Measurements on unstrained ZnO (P63mc) find a band gap of 3.28 eV (powder, 300 K, photoluminescence). At the HSE06 level, B1 ZnO (under uniaxial strain of +1.5% in the [001] direction) shows a calculated bandgap energy of 2.63 eV.
According to GW (G0W0 from HSE06), La4Y3AlO12 (P-1) (-2.4% biaxial strain in the (100) plane) has a calculated bandgap energy of 6.83 eV.
According to HLE17, USbBi (P4/nmm) has a calculated bandgap energy of 0.00 eV.
Experiment gives BaTiS3 (quasi-1D hexagonal, P63cm) a band gap of 0.35 eV (polarised infrared transmission). At the HSE06 level, BaTiS₃ (Pm-3m, No. 221) (remark: doubtful) shows a calculated bandgap energy of 0.38 eV.
According to HSE06, Cd7S5SeTe (R3m) has a calculated bandgap energy of 0.00 eV.
At the HSE06 level, CmPd3 (Pm-3m) shows a calculated bandgap energy of 0.00 eV.
At the HSE06+D3 level, Hf₃PtS₂Se₆ (P2/m, No. 10) shows a calculated bandgap energy of 0.88 eV.
At the GW (G0W0 from HSE06) level, Cs₂SnBrCl₃I₂ (Amm2, No. 38) shows a calculated bandgap energy of 3.48 eV.
At the HSE06 level, HfNb₄C₅ (R-3m, No. 166) shows a calculated bandgap energy of 0.00 eV.
According to r2SCAN0, Zr₃TiS₈ (R-3m, No. 166) (at p = 3 GPa) has a calculated bandgap energy of 1.79 eV.
At the HSE06 level, Ti2TaAl (P4/mmm) shows a calculated bandgap energy of 0.00 eV.
According to HSEsol, TaRu (P4/mmm, No. 123) (+1% (100) biaxial strain) has a calculated bandgap energy of 0.00 eV.
According to r2SCANh, Mg₂CdSn₃O₆ (Cm, No. 8) (under +6.75% shear between [100] and [010]) has a calculated bandgap energy of 2.53 eV.
In the lab, Se (hexagonal, P3121) shows a band gap of 1.74 eV (300 K). At the HSE06+D3(BJ) level, Se (Cmme, No. 67) shows a calculated bandgap energy of 0.93 eV.
According to r2SCAN, Nb₄MoGa (P4/mcc, No. 124) (in the unit cell of Hf₄MoGa) has a calculated bandgap energy of 0.00 eV.
At the HSE06 level, RbAgRuCl₆ (P312, No. 149) (in the unit cell of KAgRuCl₆) (remark: doubtful: the run may have ended in a false, metastable or unconverged electronic or spin state) shows a calculated bandgap energy of 0.00 eV.
According to HSE06, double perovskite Ca₂CoTeO₆ (NM calculation) has a calculated bandgap energy of 0.00 eV.
At the r2SCAN+D3(BJ) level, C₁₆H₁₂N₈Te₂ (P-1, No. 2) shows a calculated bandgap energy of 2.03 eV.
According to BLYP, Ti3Co2Cu2Al (Pmm2) has a calculated bandgap energy of 0.00 eV.
At the HSE12 level, TiNiAl4 (F222) shows a calculated bandgap energy of 0.00 eV.
At the rSCAN level, η-AuSn₄ (Ccce, No. 68) shows a calculated bandgap energy of 0.00 eV.
At the mBJ level, AuGaS₂ (P4₂/m, No. 84) shows a calculated bandgap energy of 3.92 eV.
According to HSE06, RuIrCo₄ (C2/m, No. 12) has a calculated bandgap energy of 0.00 eV.
According to HSE06, Co₂ZrSi₂ (I4/mmm, No. 139) (under uniaxial strain of -1% in the [100] direction) has a calculated bandgap energy of 0.00 eV.